crystal & space group & case & observed & functional & result \\
\hline
Cu1 In1 S2 & No. 156 & - & - & DFT (PBEsol) & shear modulus (Hill average) 17.28 GPa; Young's modulus (Hill average) 48.55 GPa; elastic constant C11 113.0 GPa; elastic constant C12 74.70 GPa; elastic constant C13 63.04 GPa \\
3R-CuAlO$_2$ & - & pressure: 6 GPa & - & PET-OMAD-S (machine-learned potential) & shear modulus (Hill average) 77.72 GPa; Young's modulus (Hill average) 206.9 GPa; elastic constant C11 328.4 GPa; elastic constant C12 95.95 GPa; elastic constant C13 108.7 GPa; elastic constant C33 629.3 GPa \\
Ba2 H1 N1 & No. 166 & +0.5% (0001) biaxial strain & - & DFT (PBEsol) & shear modulus (Hill average) 21.20 GPa; Young's modulus (Hill average) 53.15 GPa; elastic constant C11 73.86 GPa; elastic constant C12 24.04 GPa; elastic constant C13 19.68 GPa \\
Ge1 Mg1 N2 & No. 160 & -0.75% (0001) biaxial strain & - & DFT (PBEsol) & shear modulus (Hill average) 70.56 GPa; Young's modulus (Hill average) 182.2 GPa; elastic constant C11 274.5 GPa; elastic constant C12 100.5 GPa; elastic constant C13 62.34 GPa \\
KMgP & P4/nmm & - & - & DFT (PBEsol) & shear modulus (Hill average) 21.59 GPa; Young's modulus (Hill average) 52.99 GPa; elastic constant C11 78.44 GPa; elastic constant C12 8.92 GPa; elastic constant C13 18.62 GPa; elastic constant C33 46.67 GPa \\
rock-salt CsBr & Fm-3m & - & CsBr (cubic, Pm-3m): shear modulus = 8.8 GPa (polycrystal, 293 K), Young's modulus = 23 GPa (293 K, polycrystalline average calculated from single-crystal elastic data) & DFT (LDA) & shear modulus (Hill average) 6.49 GPa; Young's modulus (Hill average) 17.25 GPa; elastic constant C11 41.56 GPa; elastic constant C12 4.36 GPa; elastic constant C44 2.61 GPa \\
Nb1 P1 & No. 109 & - & C11 = 350 GPa (tetragonal non-centrosymmetric, single crystal, 77 K, ultrasound pulse-echo), C33 = 280 GPa (tetragonal, 1.8 K, ultrasound pulse-echo with density) & DFT (PBEsol) & shear modulus (Hill average) 117.1 GPa; Young's modulus (Hill average) 294.7 GPa; elastic constant C11 350.2 GPa; elastic constant C12 166.3 GPa; elastic constant C13 133.8 GPa; elastic constant C33 280.9 GPa \\
ScGaAl2N4 & R3m & - & - & PET-MAD-S 1.6 (machine-learned potential) & shear modulus (Hill average) 159.2 GPa; Young's modulus (Hill average) 390.6 GPa; elastic constant C11 500.9 GPa; elastic constant C12 139.3 GPa; elastic constant C13 75.78 GPa; elastic constant C33 562.7 GPa \\
CdS & P63/mmc & - & CdS (P63mc): shear modulus = 15 GPa; CdS (hexagonal, P63mc): Young's modulus = 42 GPa (293 K, polycrystal average from single-crystal data), Poisson's ratio = 0.38 (293 K, polycrystal average from single-crystal data); CdS (hexagonal, point group 6mm, P63mc): transverse speed of sound = 1800 m/s, or 1.8 km/s (single crystal, shear mode); CdS (wurtzite, P63mc): longitudinal speed of sound = 4.24 km/s & PET-OMAD-S (machine-learned potential) & shear modulus (Hill average) 15.74 GPa; Young's modulus (Hill average) 44.25 GPa; energy relative to the wurtzite structure 132.9 meV/atom; Poisson's ratio (Hill average) 0.405; longitudinal speed of sound in a polycrystal 4.063 km/s; transverse speed of sound in a polycrystal 1.621 km/s \\
Ag1 Al3 & No. 166 & - & - & PET-OMAD-S (machine-learned potential) & shear modulus (Hill average) 35.90 GPa; Young's modulus (Hill average) 94.85 GPa; elastic constant C11 129.2 GPa; elastic constant C12 57.34 GPa; elastic constant C13 72.67 GPa; elastic constant C33 133.7 GPa \\
SiO2 & Cc & at 3 GPa & SiO2 (amorphous) at ambient pressure: shear modulus = 30 GPa (quartz fiber), Poisson's ratio = 0.17 (glass), longitudinal speed of sound = 5.96 km/s (typical value for silica optical fibre), transverse speed of sound = 3.76 km/s; SiO2 (amorphous, fused quartz) at ambient pressure: Young's modulus = 73.1 GPa & DFT (PBEsol) & shear modulus (Hill average) 14.03 GPa; Young's modulus (Hill average) 36.88 GPa; Poisson's ratio (Hill average) 0.314; longitudinal speed of sound in a polycrystal 4.590 km/s; transverse speed of sound in a polycrystal 2.389 km/s \\
rocksalt CsI & - & - & CsI (CsCl type, Pm-3m): shear modulus = 7.3 GPa; CsI (cubic, Pm-3m): Young's modulus = 18 GPa (293 K, polycrystal average from single-crystal data) & DFT (LDA) & shear modulus (Hill average) 5.16 GPa; Young's modulus (Hill average) 13.73 GPa; elastic constant C11 34.68 GPa; elastic constant C12 2.85 GPa; elastic constant C44 1.84 GPa \\
rocksalt CsF & - & - & shear modulus = 9.61 GPa (NaCl structure, polycrystal, 298 K, Voigt-Reuss-Hill average of single-crystal constants, from single-crystal elastic constants), Young's modulus = 25.41 GPa (NaCl structure, polycrystal, 298 K, Voigt-Reuss-Hill average of single-crystal constants, from single-crystal elastic constants), C11 = 44.06 GPa (NaCl structure, single crystal, 298 K, adiabatic, ultrasonic), C12 = 15.4 GPa (rocksalt), C44 = 7.03 GPa (NaCl structure), Poisson's ratio = 0.318 (Voigt-Reuss-Hill average of Haussühl's measured elastic constants) & DFT (PBEsol) & shear modulus (Hill average) 10.95 GPa; Young's modulus (Hill average) 28.81 GPa; elastic constant C11 50.32 GPa; elastic constant C12 13.79 GPa; elastic constant C44 7.68 GPa; Poisson's ratio (Hill average) 0.315 \\
wurtzite ZnS & P63mc & - & shear modulus = 33.3 GPa (single crystal), Young's modulus = 87.3 GPa (single crystal), C11 = 131.2 GPa, C12 = 66.3 GPa, C13 = 46 GPa (single crystal, ultrasonic) & DFT (PBEsol) & shear modulus (Hill average) 33.87 GPa; Young's modulus (Hill average) 88.96 GPa; elastic constant C11 127.0 GPa; elastic constant C12 60.75 GPa; elastic constant C13 47.04 GPa \\
delafossite YCuO$_2$ & No. 166 & - & - & DFT (PBEsol) & shear modulus (Hill average) 35.12 GPa; Young's modulus (Hill average) 96.63 GPa; elastic constant C11 190.7 GPa; elastic constant C12 70.10 GPa; elastic constant C13 97.19 GPa \\
Al2NP & R-3m & - & - & PET-OMAD-S (machine-learned potential) & shear modulus (Hill average) 53.87 GPa; Young's modulus (Hill average) 145.1 GPa; elastic constant C11 206.0 GPa; elastic constant C12 159.6 GPa; elastic constant C13 89.34 GPa; elastic constant C33 336.1 GPa \\
dolomite CaMgC2O6 & R-3 & - & shear modulus = 45.7 GPa (dolomite, single crystal, 298 K, isotropic average), Young's modulus = 116.6 GPa (dolomite), Poisson's ratio = 0.3 (dolomite, isotropic polycrystal average), longitudinal speed of sound = 7.34 km/s (single crystal, isotropic average from single-crystal elastic constants) & PET-OMAD-S (machine-learned potential) & shear modulus (Hill average) 44.40 GPa; Young's modulus (Hill average) 114.9 GPa; highest zone-centre vibration of the computed cell 1426 cm⁻¹; energy of mixing from CaCO3 and MgCO3 in the R-3c structure -3.540 meV/atom; Poisson's ratio (Hill average) 0.294; longitudinal speed of sound in a polycrystal 7.263 km/s \\
InAlO3 & R3m & - & - & DFT (PBEsol) & shear modulus (Hill average) 88.54 GPa; Young's modulus (Hill average) 231.1 GPa; elastic constant C11 304.6 GPa; elastic constant C12 158.5 GPa; elastic constant C13 131.6 GPa \\
zincblende ZnO & - & - & ZnO (hexagonal, P63mc): shear modulus = 45 GPa (293 K, polycrystal average from single-crystal data), Young's modulus = 122 GPa (293 K, polycrystal average from single-crystal data) & DFT (PBEsol) & shear modulus (Hill average) 38.82 GPa; Young's modulus (Hill average) 106.9 GPa; elastic constant C11 169.1 GPa; elastic constant C12 132.3 GPa; elastic constant C44 63.59 GPa; highest zone-centre vibration of the computed cell 529.0 cm⁻¹ \\
C2 K2 Pd1 & No. 164 & - & - & DFT (PBEsol) & shear modulus (Hill average) 16.71 GPa; Young's modulus (Hill average) 43.72 GPa; elastic constant C11 39.07 GPa; elastic constant C12 17.45 GPa; elastic constant C13 11.06 GPa \\
Ag2 In1 Mg1 & No. 225 & - & - & PET-OMAD-S (machine-learned potential) & shear modulus (Hill average) 16.08 GPa; Young's modulus (Hill average) 45.03 GPa; elastic constant C11 77.52 GPa; elastic constant C12 74.56 GPa; elastic constant C44 46.70 GPa; Poisson's ratio (Hill average) 0.401 \\
CsCl-type YRh & - & - & - & PET-OMAD-S (machine-learned potential) & shear modulus (Hill average) 31.32 GPa; Young's modulus (Hill average) 85.85 GPa; elastic constant C11 142.4 GPa; elastic constant C12 94.39 GPa; elastic constant C44 37.41 GPa; Poisson's ratio (Hill average) 0.370 \\
AlP & I-4m2 & - & - & DFT (PBEsol) & shear modulus (Hill average) 46.00 GPa; Young's modulus (Hill average) 117.3 GPa; highest zone-centre vibration of the computed cell 435.1 cm⁻¹; Poisson's ratio (Hill average) 0.275; longitudinal speed of sound in a polycrystal 7.934 km/s; transverse speed of sound in a polycrystal 4.420 km/s \\
Hg4 S3 Se1 & No. 215 & - & - & DFT (PBEsol) & shear modulus (Hill average) 14.94 GPa; Young's modulus (Hill average) 41.25 GPa; highest zone-centre vibration of the computed cell 260.7 cm⁻¹; energy of mixing from HgS and HgSe in the F-43m structure 3.920 meV/atom; Poisson's ratio (Hill average) 0.381; longitudinal speed of sound in a polycrystal 3.175 km/s \\